Crystal, Symmetry, System, lab value, Method, Remark, Result
zinc-blende GaSb, F-43m, "(110) surface, 4.3 Å film", -, PBEsol, -, mean nearest-neighbor separation 2.606 Å; film thickness t from the outermost nuclear positions 2.750 Å; shortest interatomic distance 2.606 Å
Hf3SeS5, P31m, "sheet, 2 layers", -, PBE+D3(BJ), -, ionization energy 6.13 eV
Ta, -, "slab model of the (111) surface, ca. 13 Å thick", -, r2SCAN, -, density of states within about 0.2 eV of the Fermi energy 1.247 states/eV per atom
HfBa2S4, No. 139, -, "a = 4.834, c = 15.842 Å (powder X-ray diffraction)", PBE, -, a-axis lattice constant 4.965 Å; lattice parameter c 15.86 Å
Al2Ga2SbAs3, No. 160, "(11-20) face, slab thickness = 4.1 Å", -, PBE, -, γ_surf 0.44 J/m²
ordered Ge0.5Si0.5O2, No. 4, "(100) face, slab thickness = 4.4 Å", -, PBE+D3(BJ), -, EA 4.08 eV
L10 MnGa, P4/mmm, -, -, PBEsol, doubtful: it includes the strain energy of another functional's geometry, E_form -0.13 eV/atom
Nb2CN, No. 12, "(010) face, slab thickness = 6.3 Å", -, PBE, -, vacuum work function 3.74 eV
Ru2PAs, Pmn21, "(100) surface, 9.6 Å film", -, PBE, doubtful: it includes the strain energy of another functional's geometry, γ_surf 1.48 J/m²
graphite (C), P63/mmc, "sheet, 3 layers", -, LDA, -, cleavage energy 0.18 J/m²
BiSbTe3, No. 11, "free-standing 2D crystal, 1 monolayer", -, HSEsol, -, EA 4.28 eV
SnTiCo2O6, No. 146, -, -, PBE+rVV10L, -, maximum spin magnetic moment on a single atom 2.554 Bohr magnetons
ordered AlP0.4As0.6, No. 160, "(11-20) face, slab thickness = 4.0 Å", -, AM05, -, computed band-gap energy 2.10 eV
Ti12BCSi4, No. 189, -, -, PW91, -, density of states within about 0.4 eV of the Fermi energy 0.630 states/eV per atom
Ti3Pd5, P4/mmm, "Li substituting for Pd (next to 5 Pd and 5 Ti), 1 in 20", -, PBE, -, a-axis lattice constant 3.295 Å; lattice parameter c 11.52 Å; average of the 10 shortest interatomic distances from the doping site 2.734 Å; change in cell volume per atom -0.387 %
Zn3Eu, No. 225, -, -, PW91, -, average v_F 2.840 10⁵ m/s; maximum spin magnetic moment on a single atom 6.603 Bohr magnetons
NbSeTe, No. 156, -, -, LDA, doubtful, density of states within about 0.4 eV of the Fermi energy 0.753 states/eV per atom
ordered Mg0.5Zn0.5O, No. 156, "neutral Zn-on-Mg antisite, -1.5% biaxial strain in the (0001) plane, 36-atom supercell", -, PBEsol, -, average outward breathing displacement of the defect's nearest neighbours 0.011 Å; largest host-atom relaxation distance 0.019 Å
Li5NCl2, No. 166, "(11-20) face, slab thickness = 3.6 Å", -, HSE06, -, EA 1.71 eV
4H-Ge, -, "neutral Ge vacancy (site 2 of 2), pure-element reservoirs, 32-atom supercell", -, Tersoff (force field), -, formation energy E_f 3.62 eV
r-BN, R3m, "neutral N vacancy, 32-atom cell", "undoped BN (3-layer polytype, R3m): optical gap = 5.95 eV (8 K, micro-photoluminescence)", r2SCAN+rVV10, -, computed largest gap near E_F 2.488 eV; computed energy separation between the highest filled and lowest empty states 0.112 eV
MnP-type PdGe, -, -, -, PBE, doubtful: it includes the strain energy of another functional's geometry, E_form -0.45 eV/atom
Al6CoNi2, P-31m, -, -, MEAM (force field), -, K_0 113 GPa
BeTe, No. 216, -, "electronic permittivity = 7 (zinc blende, 298 K, infrared reflection), refractive index = 2.65 (at 589 nm)", PBEsol, -, mean high-frequency relative permittivity 7.611; direction-averaged n(0) 2.759; birefringence n_∥ − n_⊥ relative to the optic axis 0.000
B3 MgO, -, -, "MgO (Fm-3m): volume = 9.35 Å³/atom (300 K, diffraction)", SCAN, -, average volume per atom 11.7 Å³ per atom
NbSnS2Se2, P3m1, "neutral S-on-Sn antisite, 24-atom cell", -, LDA, -, density of states within about 0.4 eV of the Fermi energy 0.350 states/eV per atom
In5GaSb5As, Cm, -, -, AM05, -, mixing energy relative to In5GaAs6 and In5GaSb6 in the Cm structure 19.51 meV atom⁻¹
Pb3Cd2MgO6, No. 44, -, -, r2SCAN+rVV10, -, crystal density 7.613 g/cc; mean nearest-neighbor separation 2.180 Å; a-axis lattice constant 5.828 Å; unit-cell parameter b 5.828 Å; lattice parameter c 24.83 Å; mean interatomic distance between cadmium and its 4 nearest neighbouring atoms 2.191 Å
ordered AlP0.5As0.5, No. 164, "Sn at the Al position (site 2 of 5), site fraction 1/24", -, PBE, -, a-axis lattice constant 3.708 Å; lattice parameter c 23.73 Å; average of the 8 shortest interatomic distances from the doping site 2.770 Å; change in cell volume per atom 1.589 %
SiO2, No. 33, "(010) face, slab thickness = 10.6 Å", SiO2 (phase not stated): mean surface energy = 0.307 J/m² (silica), PBE, doubtful: it includes the strain energy of another functional's geometry, γ_surf 1.87 J/m²
PbNi4CaSi2, No. 187, -, -, PBEsol, -, a-axis lattice constant 3.895 Å; lattice parameter c 9.457 Å
V2MnK2O7, No. 113, "Ti at the vanadium position, site fraction 1/4", -, PBEsol, -, computed largest gap near E_F 0.503 eV; computed energy separation between the highest filled and lowest empty states 0.070 eV